Calculated properties

At the EAM (force field) level, FeCoNi2 intermetallic (Pm) (remark: doubtful: it relaxed to a cell whose proportions differ from the given one's by over 8%) shows a B0 of 162 GPa.
At the PBEsol level, SnTiO3 (tin titanium oxide) (P21/m) shows a B0 of 44 GPa. As measured, SnTiO3 (R-3) has a bulk modulus of 23 GPa (synchrotron powder diffraction in a diamond anvil cell to 19 GPa).
At the PBEsol level, Au3CuGa2 intermetallic (Pmmn) shows a B0 of 131 GPa.
At the PBEsol level, La3CoAl3Sn2 intermetallic (P-62m) shows a B0 of 72 GPa.
According to rVV10, Sb4Te3SeBr4 (P3m1) has a B0 of 27 GPa.
According to MACE-MPA-0+D3(BJ) (machine-learned potential), Ga2In6Sb5PAs2 (Cm) has a B0 of 50 GPa.
According to SevenNet-0 (machine-learned potential), Ti3NSe (Cmcm) has a B0 of 113 GPa.
At the r²SCAN level, ZrVMoGa4 intermetallic (I-4m2) shows a B0 of 155 GPa.
At the EAM (force field) level, Ti2Pt6Cu3Ag intermetallic (Cm) (remark: doubtful: it relaxed to a cell whose proportions differ from the given one's by over 8%) shows a B0 of 208 GPa.
At the PET-OMat-S (machine-learned potential) level, Ti2AgAl3 intermetallic (Cmmm) shows a B0 of 104 GPa.
At the r²SCAN level, L12 Pt3Pb (Pm-3m) shows a B0 of 192 GPa.
According to PBEsol, Ga2Al5N7 (C2/m) has a B0 of 255 GPa.